Calculated properties

S1 Se2 Tl6 in C2/m / HSE06+D3 / calculated bandgap energy 0.61 eV
C1 Co1 F1 O3 in P2/m / r2SCAN+U+rVV10 / calculated bandgap energy 3.65 eV
Au2 O5 Pt1 in P2₁/m / r²SCAN / calculated bandgap energy 0.00 eV
C2 F3 N1 in Pnma / HSE06+D3 / calculated bandgap energy 9.19 eV
rock-salt manganese(II) oxide in Fm3̄m / HSE / calculated bandgap energy 2.97 eV; vs experiment: band gap 4.13 eV (powder, UV-vis spectroscopy)
Ag2 F6 Na1 in C2/c / HSE / calculated bandgap energy 2.07 eV
Al2Sb3F15 in P31m / r²SCAN / calculated bandgap energy 5.90 eV
Cu2 Se3 in P2₁/m / HSE06+D3 / calculated bandgap energy 0.00 eV
dicalcium silicate (Ca₂SiO₄) in P4/mmm / DD-RSH-CAM / calculated bandgap energy 7.10 eV
GaAl3O6 in R-3 / r²SCAN / calculated bandgap energy 5.80 eV; vs experiment: GaAl3O6 (alloy, R-3c): band gap 7.88 eV (film, XPS energy-loss onset)
Na2CuCoF6 in P21/c / HSE / calculated bandgap energy 3.75 eV
Sr3NiO5 in P-1 / r2SCAN+U / calculated bandgap energy 0.00 eV
PdZnP2 in Pca21 / HSE / calculated bandgap energy 0.00 eV
Cs10 Pb5 Rb2 S4 Sn3 Ti1 in P1 / HSE / calculated bandgap energy 1.16 eV
Mn4Ga5Al4Si2 in P-1 / r²SCAN / calculated bandgap energy 0.00 eV
B4CN4 in Cm / r2SCAN+rVV10 / calculated bandgap energy 1.92 eV